Computed values

Ag2Au6BiSb (C2) was studied in HSE06, where its volume per atom equals 19.5 Å³/atom.
Within LAK, PbHg4S3Se2 (I4mm, no. 107) is found to have a density of electronic states g(E) within roughly 0.2 eV on either side of the Fermi level of 0.241 states/eV per atom.
Fe4CoPd2Ni (P4/mmm, no. 123) was studied in MACE-MPA-0 (machine-learned potential), where its Hill-averaged shear modulus G_H equals 65.06 GPa, its Young's modulus (Voigt–Reuss–Hill average) equals 171.8 GPa, its elastic stiffness constant C11 equals 264.2 GPa, its elastic stiffness constant C12 equals 62.03 GPa, its elastic stiffness constant C13 equals 135.2 GPa and its elastic stiffness constant C33 equals 251.1 GPa.
Lu2Zn3Si (Fmmm, no. 69) was studied in r²SCAN, where its E_form equals -0.52 eV per atom.
Within LDA, Cd2ZnS2Se (P3m1, no. 156) (at a pressure of 6 GPa) is found to have a min. optical phonon freq. at Γ (imag. as negative) of 22.48 cm-1.
Within GFN1-xTB (tight binding), 1T-NbS2 (P-3m1) (-1% uniaxial strain along [11-20]) is found to have a density of electronic states g(E) within roughly 0.2 eV on either side of the Fermi level of 1.094 states/eV per atom, an avg. Fermi velocity v_F of 2.122 10⁵ m/s, a ΔE vs. the undeformed cell of 0.292 meV/atom and a σ_uniaxial (tensile > 0) of -0.934 GPa.
Within SevenNet-0 (machine-learned potential), Cu8AgAu (P2/m, no. 10) is found to have a bulk modulus K of 140 GPa.
Within LAK, PbSb2O6 (P-31m) is found to have a volume per atom of 15.0 Å³/atom. Measurements on PbSb2O6 (P-31m) find a volume of 14.54 Å³/atom (diffraction).
Within r²SCAN, CrCu5 (Cmmm) (on the lattice of CrPt5) is found to have a density of electronic states g(E) within roughly 0.2 eV on either side of the Fermi level of 0.365 states/eV per atom, a spin polarization ratio near the Fermi energy of -9.34 % and a maximum spin magnetic moment on a single atom of 3.877 μ_B.
KScIn2Br6 (R3, no. 146) (R3 atomic arrangement with 60% mixed pairs) was studied in PBEsol (remark: doubtful: a label or description may not fit the structure that was computed), where its E − E(R3 order, 100% unlike pairs) equals -1.724 meV/atom.
Al4N3P (Amm2, no. 38) was studied in vdW-DF2, where its bulk modulus K equals 132 GPa.
Within SCAN, La4NiPdN4 (Cmmm, no. 65) (remark: doubtful: it includes the strain energy of another functional's geometry) is found to have an E_form of -1.36 eV per atom.
C8H8BrNSe2 (P21, no. 4) was studied in HSE06+D3(BJ), where its calculated energy gap equals 2.03 eV.
Within r²SCAN, Pb4GeSe5 (I4) is found to have an E_form of -0.56 eV per atom.
Ga4Al2AsSb5 (C2, no. 5) (biaxial ε_∥ = -0.5%, (001) plane) was studied in PBEsol, where its volume per atom equals 27.5 Å³/atom.
Hf2NbSn (Cmcm, no. 63) was studied in r2SCAN+SOC, where its density of electronic states g(E) within roughly 0.2 eV on either side of the Fermi level equals 0.736 states/eV per atom.